First-principles data

When FeInO3 (P63/mmc) at ambient pressure is measured, the volume is 11.67 Å³/atom (296 K, diffraction). According to SevenNet-l3i5 (machine-learned potential), iron indium oxide (FeInO3) (R32, no. 155) (at 4 GPa) has a cell volume per atom of 11.6 Å3/atom.

Experimentally, RbAgO (I4/mmm) has a volume of 23.74 Å³/atom (diffraction). At the PET-MAD-S 1.6 (machine-learned potential) level, rubidium silver oxide (RbAgO) (I4/mmm, no. 139) (started as I-4m2) shows a cell volume per atom of 24.3 Å3/atom.

At the PET-OMAD-S (machine-learned potential) level, Hg4SnGeSe8 (C2) (+3.6% uniaxial strain along [010]) shows a cell volume per atom of 27.2 Å3/atom.

At the DFT-LDA level, SnSiGe2 (P3m1, no. 156) shows a cell volume per atom of 23.7 Å3/atom.

In experiments on NbNi3 (I4/mmm) at ambient pressure, the volume is 12.14 Å³/atom (diffraction). According to DFT (PBE), the Nb-Ni compound NbNi3 (I4/mmm, no. 139) (at 6 GPa) has a cell volume per atom of 12.1 Å3/atom.

According to DFT (r2SCAN), cadmium hafnium tin oxide (Cd4HfSnO8) (P2/m, no. 10) has a cell volume per atom of 12.9 Å3/atom.

At the DFT (PBE) level, the Ga-In compound GaIn (R-3m, no. 166) shows a cell volume per atom of 23.4 Å3/atom.

Experiment gives ReSTe (F-43m) a volume of 21.11 Å³/atom (296 K, diffraction). According to DFT-LDA, ReSTe (R3m, no. 160) has a cell volume per atom of 19.9 Å3/atom.